How well do first-principles methods describe Ir7Sn4B3 (P63/m)?

### Volume
| source | value | notes |
|---|---|---|
| r2SCAN meta-GGA | 15.13 Å³/atom | calculated |
| lab | 14.96 Å³/atom | diffraction |